PET-OMAD-S (machine-learned potential) run on ordered Nb0.5Ta0.5C [R3m, rhombohedral] finished: c44 = 55.56 GPa, Poisson's ratio (Voigt–Reuss–Hill average) = 0.369, speed of sound (longitudinal, polycrystalline) = 5.825 km/s, transverse acoustic velocity vT in polycrystalline form = 2.657 km/s, Debye temperature (elastic) = 371.7 K
PBE run on Mn [Fm-3m, cubic] (remark: doubtful) finished: c44 = 177.7 GPa, Poisson's ratio (Voigt–Reuss–Hill average) = 0.295, speed of sound (longitudinal, polycrystalline) = 7.419 km/s, transverse acoustic velocity vT in polycrystalline form = 4.003 km/s, Debye temperature (elastic) = 601.6 K [expt.: Mn (A12, I-43m): transverse speed of sound = 3280 m/s; Mn (I-43m): Poisson's ratio = 0.24 (polycrystal, derived from measured elastic moduli); Mn (cubic, I-43m): Debye temperature = 390 K (0 K, calorimetric, low-temperature limit); Mn (α, I-43m): longitudinal speed of sound = 5560 m/s (293 K)]
GFN1-xTB (tight binding) run on CSi3 [P-4m2, tetragonal] finished: c44 = 89.30 GPa
SevenNet-l3i5 (machine-learned potential) run on Ti3Co3GeSi2 [P-62m, hexagonal] finished: c44 = 82.69 GPa, Poisson's ratio (Voigt–Reuss–Hill average) = 0.312, speed of sound (longitudinal, polycrystalline) = 6.247 km/s, transverse acoustic velocity vT in polycrystalline form = 3.268 km/s, Debye temperature (elastic) = 460.6 K
PET-OMAD-S (machine-learned potential) run on Li2VNbO6 [R3, rhombohedral] finished: c44 = 39.76 GPa, Poisson's ratio (Voigt–Reuss–Hill average) = 0.288, speed of sound (longitudinal, polycrystalline) = 6.457 km/s, transverse acoustic velocity vT in polycrystalline form = 3.523 km/s, Debye temperature (elastic) = 544.3 K
r2SCAN run on NbP [I41md, tetragonal] finished: c44 = 100.8 GPa, Poisson's ratio (Voigt–Reuss–Hill average) = 0.255, speed of sound (longitudinal, polycrystalline) = 7.356 km/s, transverse acoustic velocity vT in polycrystalline form = 4.217 km/s, Debye temperature (elastic) = 553.8 K [expt.: C44 = 109 GPa (tetragonal non-centrosymmetric, single crystal, 77 K, ultrasound pulse-echo)]
PET-MAD-S 1.6 (machine-learned potential) run on RbTe2Se6 [R-3m] finished: c44 = 2.98 GPa, Poisson's ratio (Voigt–Reuss–Hill average) = 0.409, speed of sound (longitudinal, polycrystalline) = 2.562 km/s, transverse acoustic velocity vT in polycrystalline form = 1.006 km/s, Debye temperature (elastic) = 103.9 K
PBE run on wurtzite InAs [P63mc, hexagonal] (remark: doubtful) finished: c44 = 19.94 GPa, Poisson's ratio (Voigt–Reuss–Hill average) = 0.291, estimated Vickers hardness (empirical correlation) = 3.550 GPa, speed of sound (longitudinal, polycrystalline) = 3.872 km/s, transverse acoustic velocity vT in polycrystalline form = 2.103 km/s, Debye temperature (elastic) = 225.8 K [expt.: InAs (F-43m): Poisson's ratio = 0.282 (isotropic average of measured elastic constants), longitudinal speed of sound = 4.35 km/s, transverse speed of sound = 2.35 km/s; InAs (sphalerite, F-43m): Vickers hardness = 3.3 GPa, Debye temperature = 249 K (0 K)]
PET-OMat-S (machine-learned potential) run on ordered Ta0.5Nb0.5P [P-6, hexagonal] finished: c44 = 61.63 GPa
PET-OMat-S (machine-learned potential) run on In2AlN3 [P3m1, trigonal] finished: c44 = 54.85 GPa, Poisson's ratio (Voigt–Reuss–Hill average) = 0.292, estimated Vickers hardness (empirical correlation) = 9.917 GPa, speed of sound (longitudinal, polycrystalline) = 6.202 km/s, transverse acoustic velocity vT in polycrystalline form = 3.359 km/s, Debye temperature (elastic) = 460.9 K
PET-MAD-S 1.6 (machine-learned potential) run on MgScS2I [I-4m2, tetragonal] finished: c44 = 17.24 GPa
SevenNet-0 (machine-learned potential) run on Co2NiPt [I4/mmm] finished: c44 = 77.40 GPa, Poisson's ratio (Voigt–Reuss–Hill average) = 0.378, speed of sound (longitudinal, polycrystalline) = 4.632 km/s, transverse acoustic velocity vT in polycrystalline form = 2.048 km/s, Debye temperature (elastic) = 299.1 K